Simulation summary

formula & space group & system & theory & remark & result & experiment \\
\hline
orthorhombic Ta2O5 & #59 & uniaxial strain ε = -0.5% along [001] & PBEsol & - & direction-averaged hole mass m_h (harmonic mean) 2.147 m₀ & - \\
orthorhombic MgPbZr2S6 & #25 & - & PBEsol & - & volume 27.1 Å³ per atom & - \\
tetragonal Sc2AsPO8 & #119 & -0.75% equibiaxial strain in (001) & PBEsol & - & calculated band gap 4.11 eV & - \\
tetragonal ZrSnSe4 & #115 & - & PBE & - & lowest zone-center optical phonon frequency (negative if imaginary) 44.85 cm-1 & - \\
monoclinic YGaAlN3 & #8 & - & HSE06@PBE & - & calculated smallest direct gap 3.834 eV & - \\
Hg2Zn2SeSTe2 & P3m1 & +3% uniaxial strain along [0001], other dimensions held & CHGNet 0.3.0 (machine-learned potential) & - & strain-induced change in total energy 4.528 meV per atom; uniaxial stress (tension positive) 1.592 GPa & - \\
orthorhombic CsSrBr3 & #62 & +3% equibiaxial strain in (001) & PBE & - & volume 43.3 Å³ per atom & - \\
monoclinic TiNb2N3 & #12 & - & r2SCAN+D3(BJ) & doubtful: it includes the strain energy of another functional's geometry & ΔH_f -1.48 eV/atom & - \\
monoclinic Cu2ScAlO4 & #12 & uniaxial strain ε = +0.5% along [010] & PBEsol & - & volume 11.3 Å³ per atom & - \\
Hf3Si3N8 & R3 & on the lattice of Hf3Ge3N8 & PBEsol & - & mean NN distance 1.849 Å; Si-site bond length averaged over the 4 nearest neighbours 1.839 Å & - \\
Ca2VN3 & C2/c & +0.75% biaxial strain in the (001) plane & PBEsol & - & static dielectric constant 17.6 & - \\
Hf3Ni2Si3 & Cmcm & -3% biaxial strain in the (001) plane & PET-OMat-S (machine-learned potential) & - & strain-induced change in total energy 28.68 meV per atom; half-trace of the in-plane stress tensor (compression negative) -10.51 GPa & - \\
tetragonal SrCaNb2O6 & #123 & - & PBE & - & ΔH_f -2.77 eV/atom & - \\
tetragonal ZrTi7Co8 & #139 & - & PBE & - & maximum site-projected spin moment 0.930 μB & - \\
SnCdSeTe & - & sheet, keeping the SnGeSeTe lattice & r2SCAN & - & calculated band gap 0.00 eV & - \\
FePtNi6 & P4/mmm & +1% biaxial strain in the (110) plane & PBEsol & - & electronic DOS in a window of about ±0.2 eV centered on the Fermi energy 1.260 states/eV per atom; electron spin polarization in an energy window around E_F -62.96 %; maximum site-projected spin moment 2.827 μB; strain-induced change in total energy 2.901 meV per atom; half-trace of the in-plane stress tensor (compression negative) 4.302 GPa & - \\
orthorhombic MgZn6O7 & #44 & - & LDA & - & ΔH_f -2.02 eV/atom & - \\
Hf2TiSe4Te2 & P3m1 & +1.6% biaxial strain in the (0001) plane & LDA & doubtful & electronic DOS in a window of about ±0.2 eV centered on the Fermi energy 0.206 states/eV per atom & - \\
orthorhombic Ba2InSbSe5 & #36 & +3% biaxial strain in (001), no Poisson relaxation & HSE06@PBE & - & calculated smallest direct gap 1.882 eV & - \\
B2 YZn & Pm-3m & - & WC & - & Fermi-surface average of v_F 2.927 10⁵ m/s & - \\
orthorhombic TiSiO4 & #65 & - & HSEsol & - & calculated smallest direct gap 2.588 eV & - \\
B1 CrN & - & - & PBEsol & not the ground state & bulk modulus B_0 223 GPa & bulk modulus = 257 GPa (powder, 300 K, synchrotron X-ray diffraction in a large-volume press) \\
high quartz (SiO2) & - & +4.5% equibiaxial strain in (0001) & MS2 & - & calculated smallest direct gap 6.033 eV & unstrained SiO2 (P42/mnm): optical gap = 8.75 eV (single crystal, 290 K, optical absorption threshold) \\
cubic BaSrHf2O6 & #225 & - & PBEsol & - & lowest zone-center optical phonon frequency (negative if imaginary) -137.1 cm-1 & - \\
8H-SiC & #186 & - & PBEsol & - & calculated band gap 1.65 eV & band gap = 2.86 eV (8H, indirect, exciton gap) \\
trigonal ScGaAl2N4 & #156 & - & PET-OMat-S (machine-learned potential) & - & ΔH_f -1.22 eV/atom & - \\
monoclinic Cu3Sc2AlO6 & #12 & keeping the Cu3In2AlO6 lattice & PBE0 & - & calculated smallest direct gap 4.277 eV & - \\
tetragonal Mg3CrO4F & #140 & - & PBE+U & - & calculated band gap on the k-point mesh, which may exceed the true gap (0 if below 0.1 eV) 1.64 eV & - \\
HfTiCu2Ge2 & Cmmm & - & PBEsol & - & electronic DOS in a window of about ±0.4 eV centered on the Fermi energy 0.370 states/eV per atom; total-energy difference E − E(ordered I4mm) 0.434 meV per atom & - \\
monoclinic Ru2GaP & #4 & uniaxial strain ε = -1% along [001] & PBEsol & - & volume 13.4 Å³ per atom & - \\
monoclinic MgCdW2O8 & #3 & uniaxial strain ε = +1.2% along [001] & r2SCAN & doubtful & maximum first-shell bond length around magnesium 2.203 Å & - \\
cubic perovskite BaTiO3 & - & uniaxial strain ε = +1% along [110] & GW (G0W0 from LDA) & - & calculated band gap 3.08 eV & unstrained BaTiO3 (Pm-3m): band gap = 3.41 eV (thermal gap from high-temperature equilibrium conductivity (above 600 C), conductivity minimum vs PO2) \\